DFT results

Nd$_{6}$Cu$_{16}$Al$_{7}$ [Fm-3m], compare: mixture | LDA (remark: 4f levels left out) | volume in LDA 15.86 Å³ per atom | formation energy in LDA -0.306 eV per atom
GdPt [Pnma], compare: elements | LDA | volume in LDA 21.23 Å³ per atom | formation energy in LDA -1.205 eV per atom | largest moment on an atom in LDA 6.93 μB; vs expt.: volume = 22.25 Å³/atom (diffraction), formation enthalpy = -218.6 kJ/mol (powder, direct synthesis calorimetry)
YPd2Bi [Fm-3m], compare: mixture | LDA | volume in LDA 19.36 Å³ per atom | formation energy in LDA -0.767 eV per atom
BaNiSi [Pnma], compare: structure | LDA | volume in LDA 22.77 Å³ per atom | formation energy in LDA -0.529 eV per atom
PrNiH$_{3}$ [Cmcm], compare: mixture | LDA (remark: 4f levels left out) | volume in LDA 10.05 Å³ per atom | formation energy in LDA -0.555 eV per atom
Er$_{3}$Pt$_{2}$ [P-3m1], compare: mixture | LDA (remark: 4f levels left out) | volume in LDA 22.34 Å³ per atom | formation energy in LDA -1.085 eV per atom
TiGeSb [Pnma], compare: structure | LDA | volume in LDA 18.00 Å³ per atom | formation energy in LDA -0.479 eV per atom; vs expt.: TiGeSb (P4/nmm): volume = 18.76 Å³/atom (295 K, diffraction)
WCoP [Pnma], compare: mixture | LDA | volume in LDA 11.62 Å³ per atom | formation energy in LDA -0.602 eV per atom